Calculated properties

Compound; Space group; System; Method; Remark; Result; expt.
Sn₂CuCo₂Hf₂Li; R3m; -; DFT-r2SCAN; -; "elastic shear modulus 63 GPa; modulus of elasticity 165 GPa"; -
Be₂Mn; Fd3̄m; -; DFT-r2SCAN; -; "largest local moment 3.10 Bohr magnetons; μ_0M 0.00 T; magnitude of the spin polarisation of the Fermi-level density of states 0.00 %; E(lowest non-FM order) − E(FM) -210 meV per magnetic atom"; -
Ba3Sb2; Fddd; -; DFT-HSE06; -; volume 57 A^3/atom; -
Sn₂Nb₃Ta₃; Amm2; -; DFT-r2SCAN; -; formation energy per atom -0.1 eV per atom; -
Mn₄KAs₃; P4/mmm; -; DFT-r2SCAN; -; bulk modulus K 34 GPa; -
Be₂Ge₃O₈; Pmn2₁; -; DFT-r2SCAN; -; calculated band gap 2.7 eV; -
cadmoselite (CdSe); -; temperature: 300; DFT-r2SCAN; -; "lattice contribution to the thermal conductivity at room temperature, maximized over direction (Boltzmann equation, r2SCAN functional) 7.29 W m-1 K-1; isotopically pure average lattice thermal conductivity at room temperature (r2SCAN, BTE) 6.84 W m-1 K-1; 4-phonon to total scattering rate ratio τ_4ph⁻¹/τ_tot⁻¹ for heat-carrying modes at room temperature (r2SCAN) 39 %; phonon mean free path at 50% cumulative lattice thermal conductivity at room temperature (BTE, r2SCAN) 122.0 nm; BTE-calculated LTC along the a axis at room temperature using r2SCAN 6.43 W m-1 K-1; r2SCAN lattice thermal conductivity κ_L in the b direction at room temperature from the phonon Boltzmann equation 6.43 W m-1 K-1"; thermal conductivity = 6.2 W/(m K) (hexagonal, point group 6mm, single crystal, in the basal plane, 293 K)
PbTi2GeW2O12; Pc; -; DFT-r2SCAN; -; formation energy per atom -2.4 eV per atom; -
HfBi₂O₄S; P2₁/c; -; r²SCAN+rVV10; -; "calculated density 9.49 g/cm³; ΔE vs. competing phases 20 meV atom⁻¹; atomization energy per atom 5.41 eV per atom"; -
ScCaB₃O₇; P2₁; -; DFT-r2SCAN; -; "optical dielectric constant 3.47; lowest optical phonon frequency at Γ 153 1/cm; highest Γ-point phonon frequency including LO–TO splitting 1333 1/cm"; -
ZnSiSb₂; I4̄2d; -; r²SCAN+rVV10; with spin-orbit coupling; ΔE vs. competing phases 41 meV atom⁻¹; -
anti-K2NiF4-type Bi₂Ba₄O; -; -; r²SCAN+rVV10; -; formation energy per atom -1.7 eV per atom; -
SnB4S7; Pmn21; -; DFT-r2SCAN; -; "calculated density 3.28 g/cm³; ΔE vs. competing phases 16 meV atom⁻¹; atomization energy per atom 4.54 eV per atom"; -
Ga₄Ni₈HfMg₃; Pm3̄m; -; r²SCAN, harmonic; -; "lowest Γ-point optical phonon frequency (r2SCAN, negative if imaginary) 83 1/cm; highest Γ-point phonon frequency without LO-TO splitting (r2SCAN) 330 1/cm; minimum r2SCAN phonon frequency at cell-doubling zone-boundary points (negative if imaginary) 27 1/cm; frequency of the most unstable phonon mode from r2SCAN (negative, or 0 if all modes are stable) 0 1/cm; maximum phonon frequency (r2SCAN) 330 1/cm; r2SCAN phonon frequency averaged over all modes 178 1/cm"; -
Cd₃Te₂S (010); Cmc2₁; -; DFT-r2SCAN; -; specific surface energy 0.3 J m⁻²; -
WTiTl₂O₆; Imma; -; DFT-HSE06; -; volume 14 A^3/atom; -
CaNi3B; Pm-3m; (110) surface; DFT-r2SCAN; -; specific surface energy 1.6 J m⁻²; -
ZnSiN2; I-42d; (100) surface; DFT-r2SCAN; -; specific surface energy 2.8 J m⁻²; -
CdTe3; Im-3m; -; r²SCAN+rVV10; -; "transport spin polarisation P_t (negative for minority spin) 0.00 %; square root of the Fermi-surface average of v_F² 14.75 10⁵ m/s; lowest intraband plasma frequency over all polarization directions 7.90 eV; resistivity–MFP product 12.0 10⁻¹⁶ Ω m²; ρλ along the best axis 12.0 10⁻¹⁶ Ω m²; ρ × λ (worst-case axis) 12.0 10⁻¹⁶ Ω m²"; -
ZrHf₃O₈; P1; -; DFT-r2SCAN; -; "elastic shear modulus 100 GPa; modulus of elasticity 258 GPa"; -
CdNiO3; R-3; temperature: 300; Boltzmann equation in PET-MAD, on a structure that the potential relaxed and DFT didn't; -; "relative coherence contribution to the lattice thermal conductivity at room temperature (BTE, machine-learned potential) 2.97 %; fraction of the scattering of heat-carrying phonons arising from four-phonon (4ph) processes at room temperature in a Boltzmann transport calculation with a machine learning interatomic potential (MLIP) 7.2 %; phonon mean-free-path at a normalised accumulated thermal conductivity of 0.5 at room temperature (Peierls–Boltzmann equation, ML interatomic potential) 43.7 nm; a-axis lattice thermal conductivity at room temperature (BTE, machine-learned potential) 8.23 W m-1 K-1; MLIP-BTE κ_l ∥ b at room temperature 8.23 W m-1 K-1; lattice thermal conductivity κ_L in the c direction at room temperature from the phonon BTE with a machine learning interatomic potential 6.63 W m-1 K-1"; -
AgCsSiTe₃; C2/m; -; r²SCAN+rVV10; -; volume 37 A^3/atom; -
TaC; P63/mmc; -; r²SCAN+rVV10, from the optical spectrum; -; Drude plasma frequency 3.97 eV; TaC (Fm-3m): plasma energy = 7.9 eV (fit to optical phase data)
BiAuSr₂; Fm3̄m; -; r²SCAN+rVV10; -; volume 31 A^3/atom; -